Simulation summary

rocksalt hafnium(III) nitride by DFT-r2SCAN => N(E) within ~0.4 eV of E$_{F}$ 0.285 states/eV per atom, G$_{H}$ 168.9 GPa, VRH-averaged elastic modulus E 424.6 GPa, elastic stiffness constant C$_{11}$ 507.3 GPa, elastic stiffness constant C$_{12}$ 238.7 GPa, elastic stiffness constant C$_{13}$ 125.0 GPa; vs measured: shear modulus = 202 GPa (cubic), Young's modulus = 420 GPa (ceramic, 298 K, stoichiometric, porosity unknown), C11 = 679 GPa (rock salt), C12 = 119 GPa (295 K, neutron scattering)
GaAl$_{2}$P$_{3}$ (Cmcm) by DFT-PBE => N(E) within ~0.4 eV of E$_{F}$ 0.218 states/eV per atom
BaZrNi$_{8}$Sn$_{2}$ (Cmmm), -2.25% uniaxial strain along [100] by DFT-PBE => N(E) within ~0.4 eV of E$_{F}$ 0.957 states/eV per atom, strain energy per atom 3.269 meV/atom, σ (uniaxial, tension positive) -2.762 GPa
InAl5N5P (P3m1) by DFT-PBEsol => N(E) within ~0.4 eV of E$_{F}$ 0.055 states/eV per atom
ZrPt3Se8 (P2/m), at 6 GPa by DFT (LDA) => N(E) within ~0.4 eV of E$_{F}$ 0.308 states/eV per atom
Lu$_{5}$Sn$_{3}$ (P6$_{3}$/mcm) by DFT-PBEsol (remark: doubtful: the average over energy may be far from the value at the Fermi level itself, and can even change the other way) => N(E) within ~0.4 eV of E$_{F}$ 0.553 states/eV per atom
TiTaO$_{4}$ (Pmn2$_{1}$), +2% biaxial strain in the (100) plane, other dimensions held by DFT-PBE => N(E) within ~0.4 eV of E$_{F}$ 0.472 states/eV per atom, spin polarization ratio near the Fermi energy 43.98 %, largest single-site spin moment (m$_{max}$) 0.524 μ_B, strain energy per atom 10.65 meV/atom, mean in-plane stress (negative in compression) 6.959 GPa
AgInI$_{4}$ (P$\bar{3}$m1) by DFT (LDA) => N(E) within ~0.4 eV of E$_{F}$ 0.721 states/eV per atom
argentic fluoride, 2D sheet by DFT-PBEsol => N(E) within ~0.4 eV of E$_{F}$ 0.656 states/eV per atom
CsW$_{2}$O$_{6}$ (Fd$\bar{3}$m), +3% biaxial strain in the (001) plane, other dimensions held by DFT (LDA) (remark: doubtful: the average over energy may be far from the value at the Fermi level itself, and can even change the other way) => N(E) within ~0.4 eV of E$_{F}$ 0.501 states/eV per atom
Zr2NbN3 (Fmmm) by DFT-PBEsol => N(E) within ~0.4 eV of E$_{F}$ 0.405 states/eV per atom
niobium(IV) oxide (C2/m), +2.4% biaxial strain in the (100) plane by r2SCAN+rVV10 => N(E) within ~0.4 eV of E$_{F}$ 0.253 states/eV per atom